Relaxed structures from a DFT study of interstitial Zn in Sb2Te3 (R-3m)

They can include metastable forms and reference structures, such as a clean host or a free molecule. Learned potentials proposed many of the starting structures, and made any amorphous part.

A periodic cell (Sb20Te30Zn, charge +2), relaxed in r2SCAN+rVV10 with forces of up to 0.10 eV/Å left:
51
Lattice="10.7161 -3.7122 0 -4.2864 2.4748 -10.3073 0 14.8487 0" pbc="T T T"
Te 2.149 6.204 -10.306
Te -0.016 9.9 -10.276
Te 2.152 13.619 -10.278
Sb 6.459 8.66 -8.521
Sb 4.297 4.897 -8.364
Sb -2.091 16.108 -8.383
Sb 6.427 1.172 -8.331
Sb 2.156 1.255 -8.28
Sb 0.011 4.967 -8.334
Sb -2.192 8.567 -8.322
Sb 2.111 8.695 -8.336
Sb 0.036 12.426 -8.344
Sb 4.269 12.373 -8.323
Te 4.323 7.439 -6.666
Te 6.436 11.132 -6.681
Te -2.215 11.171 -6.678
Te 4.268 0.011 -6.611
Te -2.148 3.712 -6.644
Te 2.14 3.735 -6.635
Te 6.391 3.68 -6.645
Te -0.04 7.451 -6.633
Te 2.105 11.157 -6.624
Te -0.021 14.883 -6.635
Zn 6.437 8.661 -5.156
Te 6.468 -1.204 -3.664
Te 0.006 2.45 -3.674
Te 4.292 2.474 -3.67
Te 8.593 2.465 -3.702
Te 2.166 6.151 -3.675
Te 0.039 9.877 -3.684
Te 2.185 13.578 -3.68
Te 6.425 6.192 -3.634
Te 4.361 9.862 -3.633
Te 8.538 9.886 -3.645
Sb 2.135 1.213 -1.979
Sb 6.435 1.305 -1.98
Sb -0.015 4.931 -2.031
Sb 8.59 4.952 -1.988
Sb 2.111 8.606 -1.965
Sb 0.029 12.339 -1.972
Sb 4.337 12.465 -1.989
Sb 8.562 -2.419 -1.946
Sb 4.238 4.927 -1.93
Sb 6.403 8.662 -1.792
Te 4.302 0.017 -0.006
Te 8.573 0 -0.002
Te 2.131 3.693 0.001
Te -0.008 7.415 -0.034
Te 8.573 7.423 -0.001
Te 2.162 11.133 -0.036
Te 10.711 11.118 -0.003
